Computed values

compound, space group, system, method, volume per atom [Å³ per atom], experimental value
moissanite-6H (SiC), -, ε_biax = +1.6% in the (11-20) plane, MEAM (force field), 10.6, "unstrained SiC (6-layer polytype, P63mc): volume 10.36 Å³/atom (diffraction)"
fcc Al, -, -, GGA-PBE, 16.3, volume 16.41 Å³/atom (diffraction)
B2NP, P-4m2, -0.5% uniaxial strain along [001], r²SCAN, 8.7, -
hexagonal Li3Sb, P63/mmc, -, PBE+D3(BJ), 18.3, volume 19.88 Å³/atom (diffraction)